DFT results

Calculations on hexagonal BN (-1% biaxial strain in the (0001) plane) with rSCAN yield a computed VBM–CBM gap of 4.19 eV. When unstrained BN (hexagonal, P63/mmc) is measured, the band gap is 6.4 eV (approximate).

With DFT-PBE, we obtain for Zn3CdS2Te2 (Cmm2) (+1.5% uniaxial strain along [001], other dimensions held) a computed VBM–CBM gap of 0.57 eV.

Calculations on Sn3SiO8 (Cmmm) with PBE0@PBE yield a computed VBM–CBM gap of 3.46 eV.

Calculations on Mg2SnTiO6 (P4mm) with DFT (r2SCAN) yield a computed VBM–CBM gap of 2.99 eV.

Calculations on 2H-ScCuO2 (P6_3/mmc) with hybrid DFT (HSE06) yield a computed VBM–CBM gap of 3.78 eV. Experiment gives ScCuO2 (phase not stated) an optical gap of 3.3 eV.

Calculations on Hf2CaSrO6 (P4/mmm) with hybrid DFT (HSE06) yield a computed VBM–CBM gap of 5.34 eV.

With hybrid DFT (HSE06), we obtain for GeSc2Se2Te2 (I-4m2) (+1.6% biaxial strain in the (001) plane, other dimensions held) (remark: doubtful: the step to a band edge, which was taken from another method's bands, may not hold here) a computed VBM–CBM gap of 0.80 eV.

Calculations on CuGeSb2Te5 (P3m1) with rev-vdW-DF2 yield a computed VBM–CBM gap of 0.00 eV.

Calculations on YAlO3 (R32) (-1% uniaxial strain along [0001]) with HSE06@PBE yield a computed VBM–CBM gap of 5.97 eV.

With DFT-PBEsol, we obtain for CrAgSSe (R3m) a computed VBM–CBM gap of 0.49 eV.

With DFT (LDA), we obtain for Sc5YN6 (Pmmm) (-3% biaxial strain in the (001) plane, other dimensions held) a computed VBM–CBM gap of 0.00 eV.

With DFT (LDA), we obtain for Pb2HfTiO6 (Amm2) a computed VBM–CBM gap of 2.70 eV.

Calculations on a 2D sheet of MoS2 (+0.5% biaxial strain in its plane) with DFT-PBE yield a computed VBM–CBM gap of 1.56 eV.

With PBE+D3(BJ), we obtain for AlB5P6 (Amm2) a computed VBM–CBM gap of 0.46 eV.

Calculations on a 2D sheet of MoWS4 (+1.5% uniaxial strain along a shortest lattice vector, other dimensions held) with hybrid DFT (HSE06) yield a computed VBM–CBM gap of 2.11 eV.

Calculations on SnTiBa2O6 (Amm2) (+2.4% uniaxial strain along [100], other dimensions held) with hybrid DFT (HSE06) yield a computed VBM–CBM gap of 3.48 eV.

Calculations on Pb3C2Ge (P3m1) (+4.5% uniaxial strain along [0001]) with PW91 yield a computed VBM–CBM gap of 0.00 eV.

Calculations on rock-salt SnTe (Fm-3m) with HSE03 yield a computed VBM–CBM gap of 0.00 eV. In the lab, it shows a band gap of 0.3 eV (0 K).

With HSE06@PBE, we obtain for AlGa3N4 (P-43m) (+0.5% uniaxial strain along [111]) a computed VBM–CBM gap of 3.61 eV. Measurements on AlGa3N4 (alloy, P63mc) find a band gap of 3.95 eV (film, 106 nm, 300 K, spectroscopic ellipsometry).

With hybrid DFT (HSE06), we obtain for SrO (P4/nmm) a computed VBM–CBM gap of 4.60 eV. As measured, SrO (phase not stated) has a band gap of 5.7 eV (indirect, approximate).

With hybrid DFT (HSE06), we obtain for Zn4S3O (P3m1) (-1% biaxial strain in the (0001) plane) a computed VBM–CBM gap of 1.92 eV.

With DFT-PBEsol, we obtain for Mg2CdZnSe4 (P4mm) a computed VBM–CBM gap of 0.00 eV.

With GW (G0W0 from PBE), we obtain for tetragonal SnSrO3 (I4/mcm) a computed VBM–CBM gap of 2.98 eV. In experiments on SnSrO3 (Pnma), the band gap is 3.9 eV (powder, 295 K, UV-Vis-NIR reflectance).

Calculations on Nb2ScLaO8 (C2) with DFT-PBE yield a computed VBM–CBM gap of 3.29 eV.

Calculations on Ni2RuSi6 (P-3m1) (+2.4% biaxial strain in the (0001) plane, other dimensions held) with DFT-PBE yield a computed VBM–CBM gap of 0.00 eV.

With GW (G0W0 from PBEsol), we obtain for Al4Te2SeS (P3m1) (+0.8% biaxial strain in the (0001) plane) a computed VBM–CBM gap of 1.52 eV.

Calculations on Ge2BiSbSe5 (R3m) with AM05 (remark: doubtful: the gap is so narrow that the bands may be crossed or inverted) yield a computed VBM–CBM gap of 0.02 eV.

With HSE06@PBE, we obtain for TlCl (Pm-3m) a computed VBM–CBM gap of 2.58 eV. When TlCl (Pm-3m) is measured, the band gap is 3.2 eV (single crystal, luminescence excitation spectra).

Calculations on Ta2YLuO8 (C2) with DFT-PBE yield a computed VBM–CBM gap of 4.13 eV.

With PW91, we obtain for CrN (I4/mmm) a computed VBM–CBM gap of 0.00 eV.

Calculations on RbAsF6 (R-3) with HSE06@PBE yield a computed VBM–CBM gap of 7.55 eV.

Calculations on TaMoSe2Te2 (P3m1) with LDA (VWN) yield a computed VBM–CBM gap of 0.00 eV.